The (100) surface of K3NiO2 in P42/mnm (9.0 Å film) was studied in GGA-PBEsol, where its N(E) within ~0.2 eV of E_F equals 0.966 states/eV per atom, its spin polarization near the Fermi level equals -91.99 % and its max. atomic spin moment m_s equals 0.830 μ_B.
Within r2SCAN+rVV10, LaCuO3 in Ama2 is found to have a volume of 13.7 Å³/atom. When LaCuO3 (P4/mmm) is measured, the volume is 11.59 Å³/atom (diffraction).
Within r2SCAN+SOC, a tungsten dopant on a titanium site in Zr₃Ti₃Ge₂P in P6̄2m (site fraction 1/9) (remark: doubtful: it includes the strain energy of another functional's geometry) is found to have an energy of substitution of 1.40 eV.
Within r2SCAN+D3(BJ), Na₂ScO₆I in R3̄ is found to have a conduction-band effective mass of 0.71 mₑ.
Within r²SCAN, a titanium dopant on a niobium site (site 4 of 4) in TaNbN₂ in P3m1 (doped with 8.33% titanium) is found to have an a-axis length of 2.958 Å, a cell length c of 22.33 Å, an avg. dopant–NN distance (6 neighbors) of 2.189 Å and a per-atom volume change ΔV/V_0 of -0.452 %.
A neutral oxygen monovacancy (site 1 of 5) in LuScHfO₅ in Cmc2₁ (32-atom simulation cell) was studied in HISS+SOC, where its computed maximum bandgap in the neighbourhood of the Fermi energy equals 4.204 eV and its computed energy gap between occupied and unoccupied states equals 2.464 eV.
Within r²SCAN, the (100) surface of In2AlAs2Sb in I-4m2 (10.8 Å film) is found to have an electron affinity (EA) of 4.07 eV.
the (100) V₄NiGa surface in Cmmm (d_slab = 7.8 Å) was studied in GGA-PBEsol, where its N(E) within ~0.2 eV of E_F equals 1.053 states/eV per atom.
A titanium dopant on a zirconium site in ZrTaO₄ in P1̄ (site fraction 1/6) was studied in GGA-PBEsol (remark: doubtful), where its total magnetic moment per cell equals 1.079 μ_B.
Within rev-vdW-DF2, a 2D slab of W₂Mo₃S₄Se₆ in Cm (1L) is found to have a computed E_g (direct) of 1.566 eV.
Within GGA-PBEsol, the (010) surface of YPdGe2 in P21/m (8.5 Å film) is found to have a N(E) within ~0.2 eV of E_F of 0.480 states/eV per atom.
Within BEEF-vdW, a (112̄0) thin film of MgCd₂HgTe₄ (~9 Å thick) is found to have an ionization potential (IP) of 5.50 eV.